DFT results

- gallium(III) selenide [P6₁, #169]: r2SCAN meta-GGA hole effective mass (harmonic mean over directions) 0.598 mₑ
- Hf₂TiSiC₄ [P3m1, #156], P3m1 order with 30% unlike pairs: r2SCAN meta-GGA hole effective mass (harmonic mean over directions) 2.239 mₑ, energy per atom referenced to the P3m1-ordered phase with 20% unlike pairs -17.81 meV atom⁻¹
- CuGaSi₂O₆ [R3, #146], +2% biaxial strain in the (0001) plane, other dimensions held: r2SCAN meta-GGA me* 0.35 mₑ
- Pb₂SiC [R3m, #160]: r2SCAN meta-GGA heat of formation 0.63 eV/atom
- TiNi5 [F-43m]: EAM (force field) volume 12.2 Å³ per atom
- Na2SnSeTe [P21/m]: HSE06 hybrid DFT (remark: doubtful) optical absorption threshold at 10 per micron 1.750 eV, reflectance at 589 nm 34.73 %
- Cd₆TiO₈ [Fm3̄m, #225], at 2 GPa: HSE06 hybrid DFT me* 0.24 mₑ
- RhCo3Al4 [P4/mmm]: SOGGA density of states within about 0.2 eV of the Fermi energy 0.486 states/eV per atom
- Hg₂Mg₅S₄Se₃ [R3m, #160], +4.5% biaxial strain in the (11-20) plane: HSE06 hybrid DFT theoretical minimum direct band gap 0.854 eV, strain energy per atom 26.55 meV atom⁻¹, average in-plane stress (tensile positive) 3.823 GPa
- HgZn3S2Se2 [Pmm2]: HSE06 hybrid DFT heat of formation -0.74 eV/atom
- Ag2LiSbTe4 [I-42m]: WC (remark: doubtful: it includes the strain energy of another functional's geometry) heat of formation -0.12 eV/atom
- CdSn4Se5 [I4/m], at 4.5 GPa: r2SCAN meta-GGA lattice parameter a 9.200 Å, lattice constant c 5.844 Å, mass per unit volume 6.594 g cm⁻³, average nearest-neighbor distance ⟨dNN⟩ 2.849 Å, shortest Cd–neighbor distance in the first coordination shell 2.810 Å, longest Cd bond length in the first coordination shell 2.922 Å
- Mg4CdHgTe6 [P1]: WC (remark: doubtful: it includes the strain energy of another functional's geometry) heat of formation -0.64 eV/atom
- Hf₃Ta₂RuN₆ [P3m1, #156]: r2SCAN meta-GGA volume 11.2 Å³ per atom
- HfGeO4 [I-4m2]: HSE06 hybrid DFT mass per unit volume 7.136 g cm⁻³, average nearest-neighbor distance ⟨dNN⟩ 1.919 Å, lattice parameter a 3.815 Å, lattice constant c 10.07 Å, average distance from the Hf site to its 6 nearest neighbors 2.061 Å
- Cd₂Hg₄S₃Se₃ [Cm, #8], -2.4% biaxial strain in the (100) plane, other dimensions held: HSE06 hybrid DFT theoretical energy band gap 0.64 eV
- Mn2SiGe [P21]: DFT (PBEsol) volume 11.8 Å³ per atom
- CsCu₂P [I4₁/amd, #141], at 1 GPa: DFT (PBEsol) volume 28.6 Å³ per atom
- pyrochlore lanthanum stannate: DFT (PBEsol) me* 0.35 mₑ
- C₁₇H₂₂B₁₀ [P1̄, #2], at 2 GPa: r2SCAN+D3(BJ)-ATM volume 8.1 Å³ per atom [expt.: C17H22B10 (P-1) at ambient pressure: volume = 9.63 Å³/atom (293 K, diffraction)]
- Pu₃Si₂ [P4/mbm, #127]: PET-OMat-S (machine-learned potential) heat of formation -0.46 eV/atom
- SrPbHf₂O₆ [Imm2, #44]: MACE-MPA-0 (machine-learned potential) heat of formation -3.15 eV/atom
- Co₄Au [I4/m, #87], spins ferromagnetic: HSE06 hybrid DFT density of states within about 0.4 eV of the Fermi energy 0.457 states/eV per atom, spin polarization near the Fermi level -56.27 %, largest atomic spin magnetic moment 2.085 μ_B
- Pt₃Se₄ [R3̄m, #166]: TM theoretical energy band gap 0.00 eV
- TaNb₂WC₄ [R3̄m, #166], R-3m order with 20% unlike pairs: DFT (PBEsol) heat of formation -0.45 eV/atom
- calcium titanate [P4/mbm, #127]: r2SCAN meta-GGA me* 0.62 mₑ
- Ti₄Ni₅Ga [P4/mmm, #123]: PET-OMat-S (machine-learned potential) heat of formation -0.38 eV/atom
- mercuric chloride [Pnma, #62]: HSE06+D3 theoretical minimum direct band gap 4.341 eV [expt.: band gap = 4.4 eV]
- ScPt₆Zn [P4/mmm, #123]: HSEsol density of states within about 0.2 eV of the Fermi energy 0.559 states/eV per atom, G_VRH 98.54 GPa, VRH-averaged elastic modulus E 261.0 GPa, single-crystal elastic constant C11 340.2 GPa, single-crystal elastic constant C12 195.7 GPa, single-crystal elastic constant C13 205.4 GPa
- NbAg₃ [P4/nmm, #129], -1% uniaxial strain along [001]: r2SCAN meta-GGA density of states within about 0.2 eV of the Fermi energy 0.426 states/eV per atom, strain energy per atom 0.629 meV atom⁻¹, uniaxial stress (tension positive) -1.067 GPa
- RhZn₁₃ [C2/m, #12]: HSE06 hybrid DFT volume 14.8 Å³ per atom
- Al₄Si₂SeS [Aem2, #39]: PET-OMAD-S (machine-learned potential) heat of formation -0.26 eV/atom